| formula | space group | case | functional | remark | magnetic moment per atom [μ_B/atom] | measured |
|---|---|---|---|---|---|---|
| Co3 Ga2 V1 | Cmmm | - | DFT (r2SCAN) | - | 0.35 | - |
| Co1 Ni1 Si2 Zr1 | I-4m2 | +2% uniaxial deformation along [001], cell otherwise fixed | DFT (LDA) | - | 0.14 | - |
| Au1 Ni2 | I4/mmm | - | DFT (PBEsol) | - | 0.36 | - |
| Mg3 Se4 V1 | P-43m | - | DFT (r2SCAN) | - | 0.38 | - |
| Mn5 Si1 | Cmmm | under 2 GPa | DFT (PBEsol) | - | 0.50 | - |
| Fe5 Ir1 | Cmmm | - | PBEsol+SOC | - | 2.24 | - |
| Br4 Fe1 Li1 | I-4 | - | r2SCAN+rVV10 | doubtful: it relaxed to a cell whose proportions differ from the given one's by over 8% | 0.83 | - |
| cubic perovskite SrFeO3 | - | +4.5% uniaxial deformation along [001], cell otherwise fixed | LDA+U | - | 0.85 | unstrained SrFeO3 (Pm-3m): saturation moment per atom = 0.7 μB (in a saturating field, 4 K, pulsed-field magnetization along [111]) |
| Ag8 Cr1 | I4/mmm | - | DFT (r2SCAN) | - | 0.50 | - |
| Ag1 Au1 Ni2 | Fm-3m | - | BEEF-vdW | - | 0.12 | - |
| Br5 Cl1 Rb2 Ru1 | I4mm | keeping the Cs2RuClBr5 lattice | DFT (PBEsol) | - | 0.22 | - |
| Al1 Fe1 Ir1 Ta1 | F-43m | - | mBEEF | - | 0.25 | - |
| Ba2 Cu1 Ni1 O4 | C2/m | -3% (001) biaxial strain | DFT (PBEsol) | - | 0.12 | - |
| Co3 Cu1 Mo2 | P-6m2 | - | HSE12 | - | 1.23 | - |
| RuRh2In | Fm-3m | - | PBEsol+SOC | - | 0.76 | - |
| Pt2 Se4 Te2 V1 | C2/m | - | rVV10+SOC | - | 0.18 | - |